Ni₈AuInSn₂ intermetallic in P3m1 by r2SCAN meta-GGA -> unit-cell edge length a 4.167 Å, c 10.72 Å, density 10.49 g cm⁻³, mean NN distance 2.522 Å, min. In–1NN distance 2.679 Å, longest In–X distance (X = first-shell neighbor) 3.146 Å
SrY₂Te₄ (strontium yttrium telluride) in P2/m by HSE06 hybrid DFT -> unit-cell edge length a 7.540 Å, cell parameter along the b axis 4.448 Å, c 8.076 Å, density 4.987 g cm⁻³, mean NN distance 3.092 Å, interaxial angle β in the conventional cell 107.5 deg
MgHgZnCdS₄ in Cm by HSE06 hybrid DFT -> unit-cell edge length a 13.39 Å, cell parameter along the b axis 4.042 Å, c 7.019 Å, density 4.711 g cm⁻³, mean NN distance 2.426 Å, interaxial angle β in the conventional cell 99.92 deg
Mn₂O₃ (manganese oxide) in R3̄, (0001)-plane biaxial strain: -1% by r2SCAN meta-GGA -> unit-cell edge length a 10.26 Å, c 25.73 Å, density 5.363 g cm⁻³, mean NN distance 1.945 Å, min. Mn–1NN distance 1.898 Å, longest Mn–X distance (X = first-shell neighbor) 2.669 Å [measured: unstrained Mn2O3 (R-3): a = 10.304, c = 25.769 Å (diffraction); unstrained Mn2O3 (bixbyite, Ia-3): density = 5.027 g/cm³ (X-ray density from cell volume, diffraction)]